Compound & Space group & System & Theory & Atomic volume [A^3/atom] & experimental value \\
\hline
ilmenite-type magnesium metagermanate & R$\bar{3}$ & uniaxial strain ∥ [0001]: -1% & CHGNet 0.3.0+D3(BJ) (machine-learned potential) & 9.8 & unstrained MgGeO3 (R-3): volume 9.67 Å³/atom (diffraction) \\
Hf$_{2}$PtSe$_{3}$STe$_{2}$ & Cm & under biaxial strain of +3% in the (001) plane & r²SCAN+D3(BJ) & 26.2 & - \\
Sn2Si3 & Imm2 & at 3 GPa & HISS & 24.2 & - \\
hafnium tantalum tungsten oxide (HfTa$_{2}$WO$_{10}$) & P4mm & - & r2SCAN meta-GGA & 14.4 & - \\
C15 HfNi$_{2}$ & - & - & mBEEF & 13.2 & volume 13.72 Å³/atom (diffraction) \\
α-Zn2V2O7 & C2/c & - & PET-OMAD-S (machine-learned potential) & 13.3 & Zn2V2O7 (C2/m): volume 12.71 Å³/atom (diffraction) \\
magnesium rhodium silicide (MgRh$_{6}$Si$_{4}$) & P$\bar{6}$m2 & - & PET-MAD-S 1.6 (machine-learned potential) & 14.0 & - \\
PbGe3C2 & P3m1 & at 5 GPa & SOGGA & 16.6 & - \\
La$_{6}$Sb$_{2}$Bi$_{3}$As & C2 & - & DFT (PBEsol) & 33.5 & - \\
titanium germanide (Ti$_{2}$Ge) & Fmmm & - & r2SCAN meta-GGA & 16.2 & - \\
1T-HfSe2 & P-3m1 & - & r²SCAN+D3(BJ) & 25.1 & - \\
Rb$_{6}$OTe$_{2}$ & P$\bar{3}$m1 & - & r²SCAN+D3(BJ)-ATM & 36.4 & - \\
LuBS$_{3}$ & C2/m & - & optB88-vdW & 17.5 & - \\
indium gallium arsenide (InGa$_{5}$As$_{6}$) & P31m & uniaxial strain ∥ [11$\bar{2}$0]: +3% & MACE-MPA-0 (machine-learned potential) & 25.1 & - \\
CdAg2TiS4 & I-4 & - & HSE06 hybrid DFT & 23.6 & - \\
Pb4CGe3 & P-4m2 & -1.5% biaxial strain in the (001) plane & MACE-MPA-0 (machine-learned potential) & 27.8 & - \\
intermetallic Pd$_{5}$Al$_{3}$ & Cmmm & - & r2SCAN meta-GGA & 14.3 & - \\
intermetallic AuCu$_{4}$In$_{3}$ & Pmm2 & - & r2SCAN meta-GGA & 18.1 & - \\
cinnabar-type CdTe & P3121 & +1% uniaxial strain along [1-100] & PET-MAD-S 1.6+D3(BJ) (machine-learned potential) & 30.8 & unstrained CdTe (F-43m): volume 34.01 Å³/atom (diffraction) \\
elemental sulfur (S) & Cmme & under 4 GPa & rVV10 & 21.1 & S (Fddd) at ambient pressure: volume 25.78 Å³/atom (diffraction) \\
beryllium telluride (BeTe) & P4$_{2}$/mnm & - & TM & 23.1 & - \\
SnGe3Si8 & P3m1 & - & r2SCAN meta-GGA & 21.8 & - \\
3R-tungsten(IV) sulfide & - & uniaxial strain ∥ [1$\bar{1}$00]: -1.6% & r²SCAN+D3(BJ) & 17.8 & unstrained WS2 (R3m): volume 17.74 Å³/atom (diffraction) \\
iridium germanide (IrGe$_{2}$) & Pnnm & - & PET-OMat-S (machine-learned potential) & 17.6 & - \\
tantalum niobium phosphide (TaNbP$_{2}$) & Pmm2 & - & PET-OMat-S (machine-learned potential) & 16.0 & - \\
Ca4AsPO & I4mm & - & vdW-DF & 23.2 & - \\
lithium copper titanium sulfide (LiCu$_{3}$TiS$_{4}$) & P$\bar{4}$3m & - & DFT (PBEsol) & 17.6 & - \\
Cu$_{4}$Zr$_{2}$Se$_{3}$S$_{3}$ & Cm & under biaxial strain of -1.5% in the (001) plane & PET-MAD-S 1.6 (machine-learned potential) & 19.9 & - \\
I8BrCl3 & P1 & -1.5% biaxial strain in the (100) plane & r²SCAN+D3(BJ) & 39.7 & - \\
dinitrogen monoxide (N$_{2}$O) & Pnma & - & rVV10 & 14.9 & - \\
D022 vanadium trialuminide & - & uniaxial strain ∥ [100]: +1.6% & r2SCAN meta-GGA & 14.6 & - \\
rhombohedral trinickel carbide & - & under biaxial strain of -1.2% in the (0001) plane & MACE-MPA-0 (machine-learned potential) & 9.7 & - \\